compound  space group  case  functional  result  lab value
CuCo₂Ti₃  P4/mmm  +1.5% biaxial strain in the (001) plane  PET-OMat-S (machine-learned potential)  wavenumber of the lowest-lying optical phonon at the Brillouin zone centre (negative if imaginary) 81.43 cm-1  -
NbTaSrBa₃S₉  P3m1  -  DFT-PBEsol  reciprocal of the direction-averaged inverse hole effective mass 0.706 m0  -
RhLiF₆  R-3  -  DFT-r2SCAN  density ρ 3.901 g/cc; mean nearest-neighbor separation 1.885 Å; length of lattice vector c 13.48 Å; average Li-site bond length (6 nearest neighbors) 2.004 Å  a = 5.02, c = 13.559 Å (299 K, synchrotron powder XRD)
Pd₂Nb  Immm  -3% biaxial strain in the (100) plane  DFT-r2SCAN  wavenumber of the lowest-lying optical phonon at the Brillouin zone centre (negative if imaginary) 143.5 cm-1  -
OsBa₂O₆  P-3m1  -  EV93  calculated minimum direct band gap 1.422 eV  -
AuMo  Cmme  -  BLYP  ΔE_f 0.2 eV/atom  -
WMoY₂O₈  C2  -  MACE-MPA-0 (machine-learned potential)  compression modulus 138 GPa  -
PbGaHf₄  I422  -  MACE-MPA-0 (machine-learned potential)  VRH shear modulus G 46.26 GPa; E_Hill 121.8 GPa; elastic constant C11 163.9 GPa; elastic constant C12 110.8 GPa; elastic constant C13 69.49 GPa; elastic constant C33 171.8 GPa  -